Calculated properties

Formula	Symmetry	System	Theory	Remark	Result	measured
HfZrTi2N4	I-4m2	Bi substituting for Ti (site 2 of 2), 1 in 8	LDA	-	average DOS within approximately ±0.4 eV of the Fermi level 0.399 states/eV per atom	-
HfSnO4	Cmmm	(010) surface, 10.2 Å film	LDA	-	ionization potential 7.29 eV	-
rhombohedral BaO3Ti	R3m	-	PBEsol+U	doubtful: this method may have relaxed the cell to another structure than the given one	average volume per atom 12.8 A^3/atom	volume 12.84 Å³/atom (diffraction)
NbO8TaY2	C2	Vac_O^0 (site 2 of 4), 24-site supercell	LDA	-	calculated largest gap near EF 2.470 eV; calculated HOMO-LUMO gap 0.776 eV	-
AsMn2	P4/nmm	(100) face, 5.3 Å thick	PBEsol	-	calculated band-gap energy 0.00 eV	-
Co2GeNiSi2Ti3	Pm	-	PBEsol	-	theoretical density 6.451 g/cc; mean NN distance 2.396 angstrom; unit cell dimension a 6.027 angstrom; lattice parameter b 3.658 angstrom; lattice parameter c 6.031 angstrom; angle β between the conventional lattice vectors a and c 119.6 deg	-
CsCl-type RuSc	-	(110) face, 18.2 Å thick	PW91	-	average DOS within approximately ±0.2 eV of the Fermi level 0.972 states/eV per atom	-
Ga3In3S2SeTe3	-	2D slab	PET-OMAD-S (machine-learned potential)	doubtful: the cell and its end members may not have kept one structure	ΔE_mix vs. isostructural 2D InGaSeTe and 2D InGaSTe -2.029 meV/atom	-
B6Ce	Pm-3m	La_Ce, 1 out of 4	PBEsol	-	substitution energy -0.39 eV	-
ordered NiGe0.5Si0.5	Pmc21	(010) face, 16.9 Å thick	PBEsol	-	work function φ 4.44 eV	-
wurtzite CSi	-	(10-10) face, hydrogen-terminated film, 16.1 Å thick	PBE	-	z_max − z_min of the non-H nuclei in the slab 14.27 angstrom; smallest separation between two non-hydrogen atoms 1.884 angstrom	-
CoAg3Al6	P3m1	Pb substituting for Al (next to 1 Co), 1 in 18	optB88-vdW	-	average DOS within approximately ±0.4 eV of the Fermi level 0.296 states/eV per atom	-
NaNbO3	R3c	(11-20) face, 5.5 Å thick	PBE	-	calculated smallest valence-to-conduction band gap at the same k-point 3.394 eV	bulk NaNbO3 (Pbcm): smallest direct gap 4.45 eV (295 K, spectroscopic ellipsometry)
beta-AlGaO3	-	(100) face, 11.8 Å thick	PBEsol	-	calculated band-gap energy 3.24 eV	AlGaO3 (alloy, R-3c): band gap 6.45 eV (film, XPS energy-loss onset)
Ag2Li	P-3m1	(0001) face, 13.7 Å thick	rSCAN	doubtful: it includes the strain energy of another functional's geometry	γ_surf 0.74 J/m2	-
NaCoOTe	R3m	(11-20) surface, 4.9 Å film	PBEsol	doubtful: the cells may differ in a second way, such as a distortion that only some of them made, so their differences needn't come from the stated change	conduction band minimum below the vacuum level 3.74 eV	-
Sr4CuCoN4	C2/m	(100) surface, 6.2 Å film	PBEsol	-	conduction band minimum below the vacuum level 1.91 eV	-
Hf2ZrSe6	C2/m	-	GLLB-SC	-	calculated band-gap energy 0.78 eV	-
ordered AlTe0.5Se0.5	R3m	2D slab, 4 ML	PBE+D3(BJ)	-	mean NN distance 2.549 angstrom; distance between the outermost atomic planes 29.97 angstrom; mean layer spacing 8.318 angstrom	-
BiMn	P63/mmc	(10-10) face, 14.9 Å thick	WC	-	average DOS within approximately ±0.2 eV of the Fermi level 0.463 states/eV per atom; spin polarization near EF -12.49 %; largest atomic spin magnetic moment 3.753 Bohr magnetons	-
AgNaO	I4/mmm	Ag_Na^0, 36-atom supercell, referenced to the pure elements	PBEsol	-	energy of formation 2.30 eV	-
lautite (AsCuS)	-	(010) face, 5.6 Å thick	PBEsol	-	conduction band minimum below the vacuum level 4.09 eV	-
CHf4N	Cmmm	-	PBEsol	-	formation energy per atom -1.05 eV per atom	-
MoS2Se2W	P-3m1	-	vdW-DF-C09	-	calculated largest gap near EF 0.507 eV; calculated HOMO-LUMO gap 0.507 eV	MoS2Se2W (alloy, P63/mmc): optical gap 1.74 eV (nanostructure, UV-Vis absorbance)
Al2AuCu	P21/m	(001) face, 12.6 Å thick	PBEsol	-	γ_surf 1.60 J/m2	-
Ge2Si3Sn	P3m1	In_Si (next to 1 Ge and 3 Si), 1 out of 12	PBEsol	-	unit cell dimension a 4.056 angstrom; lattice parameter c 9.979 angstrom; mean dopant-site bond length (CN = 4) 2.557 angstrom; ΔV_atom/V_atom 1.974 %	-
InBPSb	P3m1	(11-20) surface, 3.9 Å film	PBE+D3	-	conduction band minimum below the vacuum level 4.04 eV	-
orthorhombic AgF2	-	2D slab, 2 ML	rev-vdW-DF2	-	work function φ 7.07 eV	-
Cu2O	Pn-3m	(111) face, 4.9 Å thick	PBE	-	conduction band minimum below the vacuum level 4.45 eV	Cu2O (cuprite, Pn-3m): electron affinity 3.1 eV (300 K, approximate value)
wurtzite HgS	P63mc	(11-20) surface, 6.2 Å film	rSCAN	doubtful: the cells may differ in a second way, such as a distortion that only some of them made, so their differences needn't come from the stated change	conduction band minimum below the vacuum level 3.56 eV	-
InLiO	P4/mmm	-	PW91	-	average DOS within approximately ±0.4 eV of the Fermi level 0.154 states/eV per atom	-
N2SiZn	R3m	(11-20) face, 9.2 Å thick	PBE	-	mean NN distance 1.771 angstrom; film thickness (nucleus to nucleus) 8.517 angstrom; shortest interatomic distance 1.644 angstrom	-